Computed values

MoW₂Si₆ in C2/m, No. 12 ((001)-plane biaxial strain: +1.5%) was studied in DFT-PBEsol, where its distance from Mo to its farthest first-shell neighbor equals 2.656 Å and its ε⊥ (normal to the (001) plane) equals -0.688 %.
Within PBE+D3(BJ), ordered Sn₀.₇₅Si₀.₂₅O₂ in Cmmm, No. 65 ((100)-plane biaxial strain: +2%) is found to have an atomic volume of 11.7 A^3/atom.
Within DFT-r2SCAN, SrGe₂O₅ in P-1, No. 2 is found to have an atomic volume of 12.0 A^3/atom.
rock-salt TiN in Fm-3m was studied in MS2, where its near-Fermi-level density of states (DOS, window half-width ≈ 0.2 eV) equals 0.407 states/eV per atom, its mean magnitude of the group velocity on the Fermi surface equals 7.354 10⁵ m/s, its shear modulus (VRH average) equals 203.7 GPa, its E_Hill equals 500.7 GPa, its elastic constant C11 equals 665.8 GPa and its elastic constant C12 equals 129.5 GPa. In the lab, it shows a shear modulus of 210 GPa (polycrystal, 298 K), a Young's modulus of 450 GPa (298 K), a C11 of 625 GPa (cubic) and a C12 of 165 GPa (cubic).
Ti₂NbHfO₈ in Pm, No. 6 (+3.6% shear, axes [100] and [010]) was studied in MACE-MPA-0 (machine-learned potential), where its energy difference ΔE with respect to the unstrained lattice equals 2.707 meV per atom and its shearing stress (τ) equals 2.680 GPa.
Within MACE-MPA-0 (machine-learned potential), Mn₄O₃S₃ in R32, No. 155 ((0001)-plane biaxial strain: -1.5%) is found to have an atomic volume of 14.9 A^3/atom.
NbScC₂ in R-3m, No. 166 ((0001)-plane biaxial strain: +0.5%) was studied in MACE-MPA-0 (machine-learned potential), where its atomic volume equals 12.1 A^3/atom.
Within DFT-PBE, omeiite (OsAs2) in Pnnm is found to have a mass per unit volume of 10.80 g/cm3, an average nearest-neighbour interatomic distance of 2.468 Å, a cell parameter a of 5.477 Å, a lattice constant b of 6.255 Å, a c-axis lattice parameter of 3.051 Å and a ⟨d⟩ from the Os site to its 6 NNs of 2.494 Å. Experiment gives OsAs2 (Pnnm) a density of 11.191 g/cm³ (loellingite) and a = 5.412, b = 6.19, c = 3.013 Å (on the paper's own axes).
Within DFT-PBE, Ba2HfZrO6 in P4/mmm (+1.5% uniaxial strain along [100]) is found to have an atomic volume of 15.1 A^3/atom.
ordered AlAs₀.₅Sb₀.₅ in P4/mmm, No. 123 was studied in TPSS, where its atomic volume equals 21.1 A^3/atom.
VNb₄TiN₆ in Pmm2, No. 25 (pressure: 4 GPa) was studied in BLYP, where its near-Fermi-level density of states (DOS, window half-width ≈ 0.4 eV) equals 0.541 states/eV per atom.
Zn₃SeTe₂ in C222, No. 21 was studied in Stillinger-Weber (force field) (remark: doubtful: it relaxed to a cell whose proportions differ from the given one's by over 8%), where its atomic volume equals 24.8 A^3/atom.
AlGa₂P₃ in I-4m2, No. 119 (constrained to the Ga₂AlAs₃ lattice) was studied in DFT-r2SCAN, where its elastic constant C13 equals 26.81 GPa, its elastic constant C33 equals 102.2 GPa, its elastic constant C44 equals 58.43 GPa, its Hill-averaged Poisson ratio equals 0.141, its polycrystalline P-wave velocity equals 6.107 km/s and its transverse sound velocity vt of the polycrystalline aggregate equals 3.949 km/s.
Within optB88-vdW, VHfO₄ in Pc, No. 7 (pressure: 7.5 GPa) is found to have a near-Fermi-level density of states (DOS, window half-width ≈ 0.4 eV) of 0.321 states/eV per atom, a spin polarisation of the electronic states near the Fermi level of 97.82 % and a maximum local spin moment of 0.948 μB.
Within GFN1-xTB (tight binding), ordered Ge₀.₅Si₂.₅N₄ in Pm, No. 6 (under biaxial strain of -3.6% in the (001) plane, other dimensions fixed) is found to have a CBM effective mass of 0.77 m₀.
In2GaAlO6 in R3 was studied in DFT-PBEsol (remark: doubtful), where its hole eff. mass (directional harmonic avg.) equals 1.855 m₀.
Within DFT-PBE, GaLaSe₃ in R-3c, No. 167 is found to have a cell parameter a of 7.364 Å, a c-axis lattice parameter of 15.99 Å, a mass per unit volume of 5.911 g/cm3, an average nearest-neighbour interatomic distance of 2.680 Å and a d_min(Ga–any atom) of 2.605 Å.
Within MACE-MPA-0 (machine-learned potential), InAuSb2 in P3m1 is found to have an E_form of 0.00 eV atom⁻¹.
Ni3Au3Sn2 in Pm (+0.5% biaxial strain in the (001) plane) was studied in DFT-PBE (remark: doubtful: the average over energy may be far from the value at the Fermi level itself, and can even change the other way), where its near-Fermi-level density of states (DOS, window half-width ≈ 0.2 eV) equals 0.583 states/eV per atom.
MgLiSb in P4/nmm, No. 129 was studied in DFT-r2SCAN, where its atomic volume equals 21.5 A^3/atom.
LaYO₃ (lanthanum yttriate) in P3m1, No. 156 (pressure: 7.5 GPa) was studied in TASK, where its calculated minimum direct band gap equals 5.850 eV.
An isolated sheet of ordered AlSe₀.₅S₀.₅ was studied in DFT-PBE, where its average nearest-neighbour interatomic distance equals 2.376 Å, its z_max − z_min of the atomic positions equals 3.391 Å, its cell parameter a equals 3.700 Å, its lattice constant b equals 9.968 Å and its ⟨d⟩ from the Al site to its 4 NNs equals 2.452 Å.
HfSSe in P-3m1, No. 164 (P-3m1 ordering, 38% unlike pairs) was studied in PBE+D3(BJ), where its atomic volume equals 22.9 A^3/atom.
Zn₃Pd in P-6m2, No. 187 (constrained to the PdAg₃ lattice) was studied in DFT (LDA) (remark: doubtful), where its near-Fermi-level density of states (DOS, window half-width ≈ 0.2 eV) equals 0.410 states/eV per atom and its mean magnitude of the group velocity on the Fermi surface equals 6.753 10⁵ m/s.
Within DFT-PBEsol, an isolated sheet of P (elemental phosphorus) (uniaxially strained by -0.8% along a shortest lattice vector) (remark: without LO-TO splitting) is found to have a highest phonon wavenumber at q = 0 (without LO–TO splitting) of 470 cm^-1.
Zn₂Mg₅O₇ in R-3m, No. 166 (uniaxially strained by -2.25% along [11-20]) was studied in rigid-ion Morse (force field), where its atomic volume equals 9.3 A^3/atom.
Within r²SCAN+D3(BJ), ordered AlP₀.₇₅As₀.₂₅ in Cm, No. 8 (remark: doubtful) is found to have a CBM effective mass of 0.32 m₀.
Within rev-vdW-DF2, ZrSSe in P3m1, No. 156 is found to have a bulk modulus B0 of 35 GPa.
Within MACE-MPA-0 (machine-learned potential), famatinite Cu3SbS4 in I-42m is found to have an E_form of -0.23 eV atom⁻¹. Measurements on it find a formation enthalpy of -248 kJ/mol (powder, 298 K, EMF).
Within WC, PtCu₄Co₃ in P3m1, No. 156 ((0001)-plane biaxial strain: +2.4%) is found to have a near-Fermi-level density of states (DOS, window half-width ≈ 0.2 eV) of 0.662 states/eV per atom, a spin polarisation of the electronic states near the Fermi level of -49.44 % and a maximum local spin moment of 1.661 μB.
Within DFT-PBE, Ni₂PtIrSi₄ in Pm, No. 6 (remark: doubtful: it includes the strain energy of another functional's geometry) is found to have an E_form of -0.58 eV atom⁻¹.
B2 GaCo in Pm-3m, No. 221 (uniaxially strained by +1.6% along [111]) was studied in PET-MAD-S 1.6 (machine-learned potential), where its energy difference ΔE with respect to the unstrained lattice equals 2.250 meV per atom and its σ_uniaxial (tensile > 0) equals 3.827 GPa.